Simulation summary

r2SCAN+U gives LiV2O5 [Pmn2_1, orthorhombic] a ρ of 3.32 g cm⁻³ and an energy above the convex hull of competing phases of 52 meV atom⁻¹.

r2SCAN+rVV10 predicts that Ba2PdO2I2 [I4/mmm, tetragonal] has a ρ of 6.13 g cm⁻³, a cohesive energy of the solid of 4.42 eV atom⁻¹ and a density of states at the Fermi level of 0.418 per eV per atom.

r2SCAN gives HfFeIr2 [Fm-3m] a calculated energy gap of 0.00 eV.

PBE predicts that RbGd2CuS4 [Cmcm, orthorhombic] has a net spin moment of 0.00 μB/atom.

r2SCAN gives ThCr2Si2-type TlCo2S2 [I4/mmm, tetragonal] a ρ of 6.81 g cm⁻³, a cohesive energy of the solid of 3.87 eV atom⁻¹ and a density of states at the Fermi level of 0.389 per eV per atom.

r2SCAN+rVV10 gives CsRb2K2Br5 [Immm, orthorhombic] a net spin moment of 0.00 μB/atom.

r2SCAN+rVV10 gives PrBi2O4Cl [P4/mmm, tetragonal] (remark: 4f moments left out) a net spin moment of 0.00 μB/atom.

PBE predicts that RbMnCrF6 [F-43m] has a ρ of 3.73 g cm⁻³, an energy above the convex hull of competing phases of 9 meV atom⁻¹ and a cohesive energy of the solid of 4.36 eV atom⁻¹. When RbMnCrF6 (cubic, Fd-3m) is measured, the density is 3.768 g/cm³ (X-ray density).

r2SCAN predicts that USc2Hf2Pt5 [Cmcm, orthorhombic] has a maximum atomic magnetic moment μ_max of 1.99 Bohr magnetons, a magnetization of 0.00 T, a modulus of the electron spin polarization P(E_F) of 0.0 % and an energy of the lowest non-ferromagnetic order relative to the ferromagnetic state of -5 meV per magnetic atom.

PBE predicts that YN [Cmcm] has a ΔH_f of -1.39 eV atom⁻¹. Experiment gives YN (fcc, Fm-3m) a formation enthalpy of -71.5 kcal/mol (298 K).

r2SCAN gives SrEuPt2P2 [P-3m1, trigonal] a net spin moment of 1.08 μB/atom.

an optimally tuned hybrid (PBE-based, with a spin-orbit correction) gives Ag2HgS2 [C2/m, monoclinic] a calculated band gap indirectness (E_dir − E_g) from the optimally tuned hybrid of 0.46 eV.

r2SCAN gives Ni3SiC [Pm-3m] a calculated energy gap of 0.00 eV.

PBE predicts that AgAlSi2S6 [P-4n2, tetragonal] has a volume of 24.5 Å³ per atom.

r2SCANh gives NaNbO2 [P63/mmc] a volume of 10.8 Å³ per atom. Experiment gives NaNbO2 (P63/mmc) a volume of 11.01 Å³/atom (diffraction).

r2SCAN predicts that HfZrCuP2 [P-3m1, trigonal] has a ρ of 8.10 g cm⁻³, an energy above the convex hull of competing phases of 129 meV atom⁻¹, a cohesive energy of the solid of 5.61 eV atom⁻¹ and a density of states at the Fermi level of 0.42 per eV per atom.

DD-RSH-CAM with spin-orbit coupling predicts that Sr2HfO4 [P21/c] has a calculated energy gap of 7.09 eV.

r2SCAN+U predicts that monoclinic FeAsO4 [P21/c] has a ΔH_f of -1.54 eV atom⁻¹. Measurements on it find a formation enthalpy of -899 kJ/mol (298.15 K, calorimetry).

r2SCAN gives MoCrP2 [P63/mmc] a maximum atomic magnetic moment μ_max of 2.51 Bohr magnetons, a magnetization of 0.00 T, a modulus of the electron spin polarization P(E_F) of 0.0 % and an energy of the lowest non-ferromagnetic order relative to the ferromagnetic state of -178 meV per magnetic atom.

PBE gives NaSr3TaAs4 [C2, monoclinic] a ΔH_f of -0.86 eV atom⁻¹.

PBE0 gives LiMgBO3 (lithium magnesium borate) [C2/c, monoclinic] a ΔH_f of -2.62 eV atom⁻¹.

r2SCAN predicts that Lu4IrAu3 [Pmm2, orthorhombic] (spin-unpolarized) has a ρ of 14.23 g cm⁻³, a cohesive energy of the solid of 5.28 eV atom⁻¹ and a density of states at the Fermi level of 0.466 per eV per atom.

r2SCAN gives V2Ni3Si [P63/mmc] a ΔH_f of -0.43 eV atom⁻¹.

r2SCAN+U predicts that Ra2TiReO6 [Cmm2, orthorhombic] has a ρ of 9.60 g cm⁻³.